Simulation summary

crystal; space group; case; functional; volume [Å³ per atom]; experiment
PrNi5; P6/mmm; +0.8% (0001) biaxial strain; CHGNet 0.3.0 (machine-learned potential); 14; unstrained PrNi5 (P6/mmm): volume = 14.17 Å³/atom (diffraction)
MgSc3S; Cmcm; -; SevenNet-l3i5 (machine-learned potential); 22; -
Sc2TiSbO6; R3; -; MACE-MPA-0 (machine-learned potential); 13; -
Hf4N2AsS; P-6m2; -; MACE-MPA-0 (machine-learned potential); 15; -